DFT results

F6Ge2NbSc (space group Amm2) | rVV10 | ρ 4.370 g/cm^3 | mean NN distance 2.173 angstrom | lattice parameter a 6.481 angstrom | cell length b 2.908 angstrom | cell length c 16.02 angstrom | mean bond length between the Ge site and its 2 nearest neighbours 2.472 angstrom
RuIrSi4 (space group R-3m) | GGA-PBE | density of states N(E) averaged over approximately E_F ± 0.2 eV 0.545 states/eV per atom
Ge4S5Zn (space group I4/mmm), under 2 GPa | GGA-PBEsol | volume change -2.869 %
hexagonal MoP, uniaxial [11-20] strain of -3% | MACE-MPA-0 (machine-learned potential) | E_strained − E_unstrained 13.91 meV per atom | longitudinal stress in uniaxial tension (+) or compression (−) -10.32 GPa
ordered W0.5Mo0.5 (space group R-3m), under 3 GPa | SevenNet-l3i5 (machine-learned potential) (remark: doubtful: it relaxed to a cell whose proportions differ from the given one's by over 8%; without LO-TO splitting) | maximum zone-center phonon frequency (no LO-TO splitting) 174 cm⁻¹
Cu2NiTe3 (space group P-6m2) | r²SCAN | net spin moment 0.13 μB/atom
BGe2Ta (space group R3m) | PET-OMat-S (machine-learned potential) | formation energy per atom 0.22 eV per atom
PbSe, nanosheet | GGA-PBEsol | mean NN distance 2.793 angstrom | thickness between the outermost atoms 2.842 angstrom | lattice parameter a 4.326 angstrom | mean bond length between the Pb site and its 3 nearest neighbours 2.971 angstrom
S5SeW3, nanosheet, uniaxial strain of +2.25% parallel to the shortest primitive vector | r²SCAN | lattice parameter a 3.277 angstrom | cell length b 16.55 angstrom | mean NN distance 2.415 angstrom | thickness between the outermost atoms 3.278 angstrom | smallest first-neighbour distance of sulfur 2.396 angstrom | maximum first-shell bond length around sulfur 2.428 angstrom
Sb2SeTe2, sheet, +2% biaxial strain in its plane | HSE06@PBE | calculated band gap 1.03 eV
ordered In0.5Ga0.5N (space group Cm) | DFT-LDA (remark: doubtful: it includes the strain energy of another functional's geometry) | formation energy per atom -0.47 eV per atom
purple plague (Al2Au), under 6 GPa | GGA-PBEsol | density of states N(E) averaged over approximately E_F ± 0.2 eV 0.294 states/eV per atom | mean Fermi speed 10.96 10⁵ m/s | temperature of fusion (T_fus) 1186 K; vs experiment: Al2Au (Fm-3m) at ambient pressure: melting point = 1061 °C, or 1334 K (congruent, Smith thermal analysis)
GaRu (space group Pm-3m), constrained to the RuSi lattice | GGA-PBEsol | mean NN distance 2.520 angstrom | mean bond length between the Ga site and its 8 nearest neighbours 2.520 angstrom
Ta4Ru2C3N3 (space group P-62m), +1.5% biaxial strain in the (10-10) plane | GGA-PBE | V/N 11.0 Å^3/atom
Li2IrOsO6 (space group R3) | GGA-PBEsol | ρ 8.425 g/cm^3 | mean NN distance 1.912 angstrom | lattice parameter a 5.046 angstrom | cell length c 13.20 angstrom | mean bond length between the Os site and its 6 nearest neighbours 1.923 angstrom
MgZnO2 (space group P3m1), +1% biaxial strain in the (0001) plane | GGA-PBEsol | electron effective mass 0.24 m₀
LaO4Ta (space group P2/c) | MACE-MPA-0 (machine-learned potential) | V/N 14.1 Å^3/atom; vs experiment: LaO4Ta (Cmc21): volume = 13.70 Å³/atom (diffraction)
HfN6Zr5 (space group P-6m2), biaxial ε_∥ = +3.6%, (10-10) plane | PET-MAD-S 1.6 (machine-learned potential) | E_strained − E_unstrained 50.14 meV per atom | mean in-plane stress (negative in compression) 17.39 GPa
B2Co2La (space group I4/mmm) | r²SCAN | V/N 13.2 Å^3/atom
InAlPAs (space group Pmn21) | optB88-vdW | calculated smallest direct gap 0.861 eV
CdZnGa4O8 (space group F-43m), -2.4% uniaxial strain along [110] | MACE-MPA-0+D3(BJ) (machine-learned potential) | V/N 11.0 Å^3/atom
Sr2Mn6O13 (space group C2/m) | r²SCAN | maximum spin magnetic moment on a single atom 3.270 Bohr magnetons
C5W6 (space group C2/m) | SCAN (remark: doubtful: it includes the strain energy of another functional's geometry) | formation energy per atom 0.21 eV per atom
Ge2Si (space group C2/m), under 2 GPa | GW (G0W0@PBEsol) | calculated smallest direct gap 1.467 eV